When BaLaTeS in C2/m is calculated with vdW-DF3-opt2, the average volume per atom is 32.4 Å³ per atom.
When V4Se5S3 in Cm is calculated with HSE06+D3(BJ) (remark: doubtful: the cell isn't fully relaxed), the average volume per atom is 18.8 Å³ per atom.
In experiments on InSb (F-43m), the volume is 33.98 Å³/atom (diffraction). We ran r2SCAN meta-GGA on zinc-blende InSb in F-43m and found that its average volume per atom is 35.2 Å³ per atom.
We ran PET-OMAD-S (machine-learned potential) on In2GaAs2Bi in Cm and found that its average volume per atom is 29.1 Å³ per atom.
When intermetallic Y3Al in Pm-3m is calculated with AM05, the average volume per atom is 26.4 Å³ per atom.
We ran r2SCAN+D3(BJ) on P2Se in C2/m and found that its average volume per atom is 23.7 Å³ per atom.
We ran r2SCAN+D3(BJ)-ATM on zirconium zinc silicide (ZrZn2Si) in P4/mmm and found that its average volume per atom is 15.6 Å³ per atom.
When GeSi7 in Amm2 is calculated with DFT (PBEsol), the average volume per atom is 20.3 Å³ per atom.
When Ca2PoTe in P4/mmm is calculated with DFT-LDA, the average volume per atom is 31.3 Å³ per atom.
When AuGeP in R3m is calculated with WC, the average volume per atom is 18.1 Å³ per atom.
When titanium indium nitride (Ti3InN2) in P6_3/mmc is calculated with r2SCAN meta-GGA, the average volume per atom is 12.7 Å³ per atom.
We ran SevenNet-l3i5 (machine-learned potential) on K3TeO3F3 in R3 and found that its average volume per atom is 18.1 Å³ per atom.
We ran TM on HfTi2SiC4 in P3m1 and found that its average volume per atom is 12.9 Å³ per atom.
We ran SevenNet-0 (machine-learned potential) on intermetallic SrAu3Ag2 in P6/mmm and found that its average volume per atom is 21.9 Å³ per atom.
We ran LAK on Zn2SSe in P-4m2 (biaxial ε_∥ = +2.4%, (001) plane) and found that its average volume per atom is 22.4 Å³ per atom.
We ran DFT (PBEsol) on intermetallic RuPt in Pmma and found that its average volume per atom is 14.2 Å³ per atom.
When niobium molybdenum silicide (NbMo4Si) in Amm2 is calculated with r2SCAN meta-GGA, the average volume per atom is 15.4 Å³ per atom.
We ran Tersoff (force field) on GeSi5 in I-4m2 (-2% uniaxial strain along [110]) and found that its average volume per atom is 20.3 Å³ per atom.
Experiment gives ZrPd3 (P63/mmc) a volume of 15.74 Å³/atom (diffraction). We ran revTPSS on intermetallic ZrPd3 in Pm-3m and found that its average volume per atom is 15.7 Å³ per atom.
When Ba2AlO3Cl in P4/nmm is calculated with DFT (PBEsol), the average volume per atom is 16.8 Å³ per atom.
We ran SCAN+rVV10 on cesium tantalum fluoride (Cs2TaF4) in Fmmm and found that its average volume per atom is 19.4 Å³ per atom.
When Mo2O2BrCl7 in P1 is calculated with rVV10, the average volume per atom is 23.4 Å³ per atom.
When scandium aluminum gallium nitride (Sc4AlGaN2) in P-6m2 is calculated with optB86b-vdW, the average volume per atom is 15.8 Å³ per atom.
We ran r2SCAN meta-GGA on copper nickel tin antimonide (Cu2Ni4Sn3Sb3) in R32 and found that its average volume per atom is 17.5 Å³ per atom.